SrAg2Zn2 (I4/mmm) | DFT-PBEsol | volume 20.9 Å³ per atom
SrTe (R3m) | PBE0 | volume 37.9 Å³ per atom
BaCaPt2O6 (Amm2) | SevenNet-l3i5 (machine-learned potential) | volume 13.1 Å³ per atom
Sc2Pd2Zn (C2/m) | SOGGA | volume 17.5 Å³ per atom
AgCd2InS4 (I-42m) | DFT (LDA) | volume 23.9 Å³ per atom
Ag2CdGeS4 (I-42m), -1% uniaxial strain along [100] | DFT (r2SCAN) | volume 23.0 Å³ per atom
Hg5Zn2S7 (I-4m2) | DFT-PBEsol | volume 23.4 Å³ per atom
K2Li2ZrSe4 (C2/m) | DFT-PBEsol | volume 23.7 Å³ per atom
CaRuCuSi2 (I-4m2) | hybrid DFT (HSE06) | volume 16.3 Å³ per atom
YHBr2 (P63/mmc), -2.4% biaxial strain in the (0001) plane | r2SCAN+D3(BJ) | volume 21.3 Å³ per atom
SrCa2Au3 (P4/mmm) | WC | volume 24.1 Å³ per atom
LaIrAu (P-6m2) | DFT (r2SCAN) | volume 23.4 Å³ per atom
ScPtPdIn (F-43m) | DFT (r2SCAN) | volume 17.4 Å³ per atom
YNiHgSi2 (I-4m2) | DFT (LDA) | volume 16.4 Å³ per atom
VRuCo2 (P4/mmm) | DFT-PBEsol | volume 11.4 Å³ per atom
CdZn2S3 (I-4m2) | PET-MAD-S 1.6 (machine-learned potential) | volume 21.4 Å³ per atom
Li3N (Pm-3m) | DFT (r2SCAN) | volume 14.4 Å³ per atom; vs experiment: Li3N (P6/mmm): volume 11.36 Å³/atom (diffraction)
Cr2InB (P63/mmc) | DFT (LDA) (remark: doubtful) | volume 12.2 Å³ per atom
HfTaSi (P4/nmm) | PET-OMat-S (machine-learned potential) | volume 17.9 Å³ per atom
CoPt2NiSi2 (R3m), +1.5% biaxial strain in the (0001) plane | r2SCAN+rVV10 | volume 13.6 Å³ per atom
AgGa2Si5 (C2/m) | DFT-PBEsol | volume 15.9 Å³ per atom
Al2CO (R-3m), at 3 GPa | DFT-PBEsol | volume 9.8 Å³ per atom
MgAlPSe (R3m) | hybrid DFT (HSE06) | volume 23.1 Å³ per atom
HfAuCd2 (F-43m) | hybrid DFT (HSE06) | volume 19.6 Å³ per atom
Ca2Sn3O8 (C2/m) | DFT-PBEsol | volume 13.8 Å³ per atom
CaN2Cl2 (C2/m), +2.4% biaxial strain in the (001) plane | r2SCAN+rVV10 | volume 26.1 Å³ per atom
SrGaSi (Pmmm) | DFT (r2SCAN) | volume 23.9 Å³ per atom
MgPt3In2 (P-3m1) | MACE-MPA-0 (machine-learned potential) | volume 17.5 Å³ per atom
PbMg4Te3Se2 (C2/m) | DFT-PBEsol | volume 25.1 Å³ per atom
SrCaZrPbO6 (R3) | DFT-PBEsol | volume 13.9 Å³ per atom
GeTa3C3Sn (Amm2) | PET-OMat-S (machine-learned potential) | volume 17.2 Å³ per atom
WAlO4 (Cmmm), -1% biaxial strain in the (001) plane | PET-OMAD-S (machine-learned potential) | volume 9.8 Å³ per atom; vs experiment: unstrained WAlO4 (C2/m): volume 9.78 Å³/atom (diffraction)